DFT results

wurtzite AlSb [P63mc] by HSE06@PBE => calculated minimum vertical band gap 1.583 eV [expt.: AlSb (F-43m): smallest direct gap 2.2 eV]
rhombohedral AlF3, (0001)-plane biaxial strain: +3% by GW (G₀W₀@PBE) => calculated minimum vertical band gap 12.28 eV [expt.: unstrained AlF3 (R-3c): band gap 11.0 eV (approximate value)]
CuAu-ordered Ga2PAs [P-4m2] by DFT-r2SCAN => calculated minimum vertical band gap 1.549 eV [expt.: GaP0.5As0.5 (alloy, F-43m): smallest direct gap 2.04 eV (polycrystal, 1e+17 carriers per cm³, 300 K, electroreflectance)]
NaInO2 [P63/mmc], on the lattice of CuInO2 by DFT-PBE => calculated minimum vertical band gap 1.325 eV [expt.: unstrained NaInO2 (rhombohedral delafossite, R-3m): band gap 3.9 eV (powder, diffuse reflectance spectroscopy)]
Ca2PdO3 [Immm] by DFT-PBEsol (remark: doubtful: the gap is so narrow that the bands may be crossed or inverted) => calculated minimum vertical band gap 0.565 eV
zinc-blende ZnSe [F-43m], at p = 1 GPa by HSE06@PBE => calculated minimum vertical band gap 2.466 eV [expt.: ZnSe (F-43m): band gap 2.7 eV (p-type)]
antifluorite Na2S by HSE06@PBE => calculated minimum vertical band gap 3.496 eV
antifluorite Li2Te [Fm-3m] by GW (G₀W₀@PBE) => calculated minimum vertical band gap 4.605 eV
LiNbO2 [P63/mmc], +1.5% biaxial strain in the (0001) plane by HSE06@PBE => calculated minimum vertical band gap 2.327 eV
rock-salt SrSe [Fm-3m], at 4 GPa by GW (G₀W₀@PBE) => calculated minimum vertical band gap 3.894 eV [expt.: SrSe (Fm-3m) at ambient pressure: smallest direct gap 4.47 eV (single crystal, optical spectra)]
zinc-blende BAs, (110)-plane biaxial strain: +2.4% by GW (G₀W₀@PBE) => calculated minimum vertical band gap 3.611 eV [expt.: unstrained BAs (zinc blende, F-43m): smallest direct gap 4.12 eV (300 K, spectroscopic ellipsometry)]
cubic Rb3Sb by PBEsol+D3(BJ) => calculated minimum vertical band gap 1.093 eV [expt.: band gap 1.0 eV (β)]
hexagonal diamond Si, at p = 2 GPa by HSE06@PBE => calculated minimum vertical band gap 1.758 eV [expt.: Si (Fd-3m) at ambient pressure: smallest direct gap 3.5 eV (298 K, at zone centre)]
chalcopyrite AgAlSe2 by HSE06@PBE => calculated minimum vertical band gap 2.201 eV [expt.: band gap 2.55 eV (chalcopyrite)]
AlB3N4 [P-4m2], -2.25% biaxial strain in the (100) plane by GFN1-xTB (tight binding) => calculated minimum vertical band gap 2.476 eV
wurtzite BN by DFT-PBEsol => calculated minimum vertical band gap 8.199 eV [expt.: BN (hexagonal (layered), P63/mmc): smallest direct gap 6.42 eV (film, 300 K, photocurrent excitation spectroscopy)]
KO3Cl phase II [R3m], on the lattice of KO3Br by HSE06@PBE => calculated minimum vertical band gap 6.840 eV [expt.: unstrained KO3Cl (P21/m): band gap 8.0 eV (reflection and photoemission yield spectra)]
HfSiC2 [R3m], uniaxial [0001] strain of +1% by HSE06@PBE => calculated minimum vertical band gap 2.118 eV
α-BeSO4, (001)-plane biaxial strain: +2%, cell clamped out of plane by HSE06@PBE => calculated minimum vertical band gap 9.011 eV
wurtzite ZnS [P63mc], at 16 GPa by DFT-HSE06 => calculated minimum vertical band gap 4.251 eV [expt.: ZnS (2H, P63mc) at ambient pressure: band gap 3.91 eV (2 K, gap at Gamma)]
rock-salt MgS by DFT (LDA) => calculated minimum vertical band gap 3.824 eV
ScGa2AlN4 [P-4m2] by GW (G₀W₀@PBEsol) => calculated minimum vertical band gap 3.724 eV
InAl2P2Sb [I-4m2] by GW (G₀W₀@PBE) => calculated minimum vertical band gap 1.632 eV
SrGaGeH [P3m1], (0001)-plane biaxial strain: +0.5% by mBJ => calculated minimum vertical band gap 1.153 eV
cubic ZnTe by WC => calculated minimum vertical band gap 1.196 eV [expt.: band gap 2.2 eV (cubic, 298 K)]
TiSiC2 [R3m] by HSEsol => calculated minimum vertical band gap 2.201 eV
rock-salt SrS [Fm-3m], +1% uniaxial strain along [001], other dimensions held by GW (G₀W₀@PBE) => calculated minimum vertical band gap 4.415 eV [expt.: unstrained SrS (NaCl type, Fm-3m): smallest direct gap 4.83 eV (single crystal, 2 K, direct gap at X point)]
Ba2PCl [R-3m] by HSE06@PBE => calculated minimum vertical band gap 1.823 eV
cubic CdS [F-43m], at p = 4 GPa by GW (G₀W₀@PBE) => calculated minimum vertical band gap 2.081 eV [expt.: CdS (sphalerite, F-43m) at ambient pressure: band gap 2.4 eV]
GaAlN2 [P4/mmm], at 5 GPa by DFT-PBEsol => calculated minimum vertical band gap 2.390 eV
wurtzite BP by DFT-PBE => calculated minimum vertical band gap 2.780 eV [expt.: BP (F-43m): smallest direct gap 4.25 eV (film, photo- and electroreflectance)]
rock-salt CaSe, (001)-plane biaxial strain: -2% by GW (G₀W₀@PBE) => calculated minimum vertical band gap 4.488 eV [expt.: unstrained CaSe (NaCl structure, Fm-3m): smallest direct gap 4.9 eV (2 K, at X)]